Computed values

Compound & Space group & Case & Theory & Remark & Result & experimental value \\
\hline
Ni$_3$Ag$_3$Bi$_2$ & Pm, #6 & - & PET-OMat-S (machine-learned potential) & without LO-TO splitting & ω$_{max}$(Γ) 197 cm^-1 & - \\
Mo3FeN4 & P2/m & +3% uniaxial strain along [010] & PBE & - & atomic volume 10.0 A^3/atom & - \\
CoPd3Ni2 & C2/m & -3% uniaxial strain along [001] & LDA & - & magnetic moment 0.69 μ_B/atom & - \\
BiSbSTe2 & R3m & - & PBE+D3 & - & theoretical band gap E$_g$ 0.44 eV & - \\
alpha-quartz GeO$_2$ & - & - & PBEsol & - & lowest optical-branch frequency at the BZ center (negative for an imaginary mode) 120.4 cm^-1; orientationally averaged electronic relative permittivity ε$_r$,∞ 3.176; zero-frequency electronic refractive index (directional average) 1.782 & refractive index 1.735 (quartz); GeO2 (P42/mnm): electronic permittivity 4.1 (in the basal plane) \\
MoTaN$_2$ & Pnnm, #58 & - & PET-MAD-S 1.6 (machine-learned potential) & - & atomic volume 10.4 A^3/atom & - \\
SnGeO$_2$ & P4/nmm, #129 & -0.75% biaxial strain in the (001) plane & rVV10 & without LO-TO splitting & ω$_{max}$(Γ) 513 cm^-1 & - \\
Ga$_8$P$_7$As & F$\bar{4}$3m, #216 & +2.25% biaxial strain in the (111) plane & PBE & - & E(ε) − E(0) 10.38 meV atom⁻¹ & - \\
SrMn$_2$Sb$_2$O$_7$ & R32, #155 & - & PBE+U & - & atomic volume 18.2 A^3/atom & - \\
In$_2$SeS & R3m, #160 & - & PET-OMat-S+D3(BJ) (machine-learned potential) & - & formation enthalpy -0.54 eV per atom & - \\
InGa2AlSb4 & R3m & +2% biaxial strain in the (11-20) plane & LAK & - & theoretical band gap E$_g$ 0.00 eV & - \\
MgCd$_3$S$_2$Se$_2$ & Cm, #8 & -3% biaxial strain in the (001) plane, other dimensions held & PBEsol & - & orientationally averaged effective hole mass (harmonic average) 0.275 m_e; E(ε) − E(0) 19.86 meV atom⁻¹; mean in-plane stress (negative in compression) -4.096 GPa & - \\
CsCl-type PdMg & Pm$\bar{3}$m, #221 & - & EAM (force field) & - & atomic volume 17.9 A^3/atom & volume 15.19 Å³/atom (diffraction) \\
thorium brannerite (ThTi$_2$O$_6$) & - & +2% uniaxial strain along [001] & r2SCAN & - & orientationally averaged effective hole mass (harmonic average) 1.385 m_e; E(ε) − E(0) 3.628 meV atom⁻¹; uniaxial normal stress (compression negative) 4.433 GPa & - \\
antifluorite Mg$_2$Ge & - & - & LDA & - & bulk elastic modulus 56 GPa & bulk modulus 54.6 GPa (single crystal, from measured single-crystal elastic constants) \\
Ti3V2CN4 & R-3m & +2.4% uniaxial strain along [11-20], other dimensions held & MACE-MPA-0 (machine-learned potential) & - & E(ε) − E(0) 6.163 meV atom⁻¹; uniaxial normal stress (compression negative) 8.612 GPa & - \\
alpha-SnO & P4/nmm & +1.5% biaxial strain in the (001) plane, other dimensions held & PBE & - & theoretical direct gap E$_g$,dir 1.933 eV & unstrained SnO (P4/nmm): smallest direct gap 2.27 eV \\
HfPtSe$_3$Te & P3m1, #156 & -2% biaxial strain in the (0001) plane & PBE+D3(BJ) & - & out-of-plane strain normal to (0001) 1.718 % & - \\
CoFe & Cmmm, #65 & - & optB88-vdW & - & formation enthalpy 0.01 eV per atom & - \\
Ba$_2$SrTi$_3$O$_9$ & Cmmm, #65 & +2% biaxial strain in the (001) plane & r2SCAN & - & E(ε) − E(0) 10.04 meV atom⁻¹; mean in-plane stress (negative in compression) 6.490 GPa & - \\
Ti$_6$SiSb & P$\bar{6}$m2, #187 & at 7.5 GPa & PBE & - & mean density of states in a window of roughly ±0.2 eV centred on E$_F$ 1.062 states/eV per atom & - \\
AuBiAsI & R3m, #160 & - & HSE06@PBE & - & theoretical direct gap E$_g$,dir 1.039 eV & - \\
Ni$_3$Cu$_3$Sn$_2$ & R$\bar{3}$m, #166 & - & PET-OMat-S (machine-learned potential) & - & lowest optical-branch frequency at the BZ center (negative for an imaginary mode) 56.89 cm^-1 & - \\
C15 HfCo2 & Fd-3m & +3% uniaxial strain along [001] & optB88-vdW & - & mean density of states in a window of roughly ±0.2 eV centred on E$_F$ 1.369 states/eV per atom; spin polarization near the Fermi level -26.46 %; largest single-site spin moment (m$_{max}$) 0.552 Bohr magnetons & - \\
GeSi5 & I-4m2 & -1.5% biaxial strain in the (001) plane & Tersoff (force field) & - & atomic volume 20.1 A^3/atom & - \\
BaMgGe & F$\bar{4}$3m, #216 & - & PBEsol & - & G$_H$ 8.63 GPa; isotropic Young's modulus in the Voigt–Reuss–Hill (VRH) scheme 23.88 GPa; elastic stiffness coefficient c$_{11}$ 73.25 GPa; elastic stiffness coefficient c$_{12}$ 14.42 GPa; elastic stiffness coefficient c$_{44}$ 2.53 GPa; Hill-averaged Poisson ratio 0.383 & - \\
MnBi$_2$Te$_4$ & - & atomically thin sheet, +0.8% biaxial strain in its plane & HSE06 & doubtful: the step to a band edge, which was taken from another method's bands, may not hold here & valence band maximum below the vacuum level 5.31 eV & - \\
ZnSnO$_3$ & P2/c, #13 & -3% biaxial strain in the (001) plane & MACE-MPA-0+D3(BJ) (machine-learned potential) & - & atomic volume 10.9 A^3/atom & - \\
MoReS$_4$ & P$\bar{6}$m2, #187 & - & LDA & - & mean density of states in a window of roughly ±0.2 eV centred on E$_F$ 0.616 states/eV per atom; largest single-site spin moment (m$_{max}$) 0.000 Bohr magnetons & - \\
Li$_2$PbNP & P4/mmm, #123 & - & RPBE & without LO-TO splitting & ω$_{max}$(Γ) 566 cm^-1 & - \\
NiCu & Pm$\bar{3}$m, #221 & - & PBE & - & D$_{calc}$ 8.869 g cm⁻³; nearest-neighbor distance averaged over all atoms 2.459 Å; lattice parameter a 2.839 Å; Cu-site bond length averaged over the 8 nearest neighbours 2.459 Å & - \\
SiSn & P63mc & - & LDA & - & total energy with respect to the Cm structure 37.40 meV atom⁻¹ & - \\